Compound & Space group & System & Method & Remark & Result & experiment \\
\hline
GaAlB2Sb4 & Cm & - & SevenNet-0 (machine-learned potential) & - & lowest optical phonon frequency at Γ (imaginary shown as negative) 56.31 cm-1 & - \\
CsBrCl2 & P6_3/mmc & - & DFT-LDA & - & stiffness matrix element C44 -1.11 GPa & - \\
LaAgF4 & P4/mmm & - & PET-MAD-S 1.6 (machine-learned potential) & - & average volume per atom 15.8 Å³/atom & - \\
Pt2Ag3 & Immm & - & DFT-LDA & - & electronic DOS in a window of about ±0.2 eV centered on the Fermi energy 0.448 states/eV per atom & - \\
RbTaF3 & Pm-3m & - & r²SCAN & without LO-TO splitting & highest phonon wavenumber at q = 0 (without LO–TO splitting) 441 cm-1 & - \\
Li2PbBr4 & C2/m & - & AM05 & - & relative permittivity ε_r (electronic contribution, averaged over directions) 3.657; direction-averaged n(0) 1.912 & - \\
Be2Cd2STe3 & Pmm2 & on the lattice of Be2Hg2STe3 & HSE12s & - & calculated minimum direct band gap 1.902 eV & - \\
hexagonal WC & P-6m2 & +6.75% shear strain between [0001] and [11-20] & HSE & - & lowest optical phonon frequency at Γ (imaginary shown as negative) 513.8 cm-1 & - \\
MnZnS2 & P-4m2 & on the lattice of MnZnSe2 & r2SCAN+rVV10 & - & maximum zone-centre vibrational frequency of the computational cell 297.4 cm-1; highest spin magnetic moment among all atomic sites 4.224 Bohr magnetons & - \\
TaIrCuAl & F-43m & - & PET-OMAD-S (machine-learned potential) & - & average volume per atom 14.5 Å³/atom & - \\
B19 TiAu & Pmma & -3% biaxial strain in the (100) plane & TPSS & - & net magnetic moment μ 0.43 Bohr magnetons per atom & - \\
Hg4CdSe2Te3 & Imm2 & - & r²SCAN & - & formation enthalpy -0.30 eV/atom & - \\
Y5Ga & P4/mmm & - & vdW-DF3-opt1 & - & formation enthalpy -0.20 eV/atom & - \\
TiGe2 & P6_222 & - & DFT-LDA & - & electronic DOS in a window of about ±0.2 eV centered on the Fermi energy 0.455 states/eV per atom & - \\
MgCdHg4Te6 & P3m1 & - & PET-OMat-S (machine-learned potential) & without LO-TO splitting & highest phonon wavenumber at q = 0 (without LO–TO splitting) 245 cm-1 & - \\
GaAl2BP4 & R3m & +1.2% biaxial strain in the (0001) plane & r²SCAN & - & average volume per atom 18.6 Å³/atom & - \\
H5NF2 & Imm2 & - & vdW-DF3-opt1 & - & lowest optical phonon frequency at Γ (imaginary shown as negative) 100.4 cm-1 & - \\
In4GaP3Bi2 & Imm2 & - & r2SCAN+SOC & doubtful: it includes the strain energy of another functional's geometry & formation enthalpy -0.18 eV/atom & - \\
V2Ir3Si & P4/mmm & - & SevenNet-l3i5 (machine-learned potential) & without LO-TO splitting & highest phonon wavenumber at q = 0 (without LO–TO splitting) 398 cm-1 & - \\
RbPN2 & Fd-3m & - & rVV10 & - & lowest optical phonon frequency at Γ (imaginary shown as negative) -136.8 cm-1 & - \\
AlHf4N4 & I4/m & at 4 GPa & r2SCAN+SOC & - & electronic DOS in a window of about ±0.2 eV centered on the Fermi energy 0.403 states/eV per atom & - \\
YSc5WO12 & P1 & +2% biaxial strain in the (001) plane & HSE & - & calculated electronic band gap 4.62 eV & - \\
Al2ZrO5 & Cmcm & - & MACE-MPA-0 (machine-learned potential) & - & B_0 153 GPa & - \\
Hf2Ru & P-3m1 & - & AM05 & - & electronic DOS in a window of about ±0.2 eV centered on the Fermi energy 1.212 states/eV per atom & - \\
Gd3CoSn & Pm-3m & - & mBEEF & - & average volume per atom 26.6 Å³/atom & - \\
TiAl2 & P6_222 & - & TM & - & average volume per atom 16.4 Å³/atom & TiAl2 (Cmmm): volume = 16.09 Å³/atom (diffraction) \\
B2 MgSc & Pm-3m & - & HSE & - & calculated electronic band gap 0.00 eV & - \\
Hf2Zr2CN3 & P4/mmm & on the lattice of Hf2Nb2CN3 & GGA-PBEsol & - & phonon-limited in-plane resistivity ρ_ab at room temperature 9.859 micro-ohm cm; phonon-limited resistivity along the c axis at room temperature 10.25 micro-ohm cm; e-ph coupling constant 0.490; electron mean free path at room temperature 9.082 nm & - \\
Cu6InSn & Fm-3m & on the lattice of Ag6InSn & GAM & - & electronic DOS in a window of about ±0.2 eV centered on the Fermi energy 0.381 states/eV per atom & - \\
ScInS3 & P2_1/m & - & HSE06+D3 & - & unit-cell edge length a 6.476 angstrom; lattice parameter b 3.848 angstrom; unit-cell parameter c 10.04 angstrom; ρ 3.439 g cm⁻³; mean NN distance 2.462 angstrom; β angle of the conventional unit cell 98.84 deg & - \\
Ge3Si2 & R-3m & - & r²SCAN & - & formation enthalpy 0.01 eV/atom & - \\
Ag5H3F2 & C2/m & - & GGA-PBEsol & - & calculated electronic band gap 0.00 eV & - \\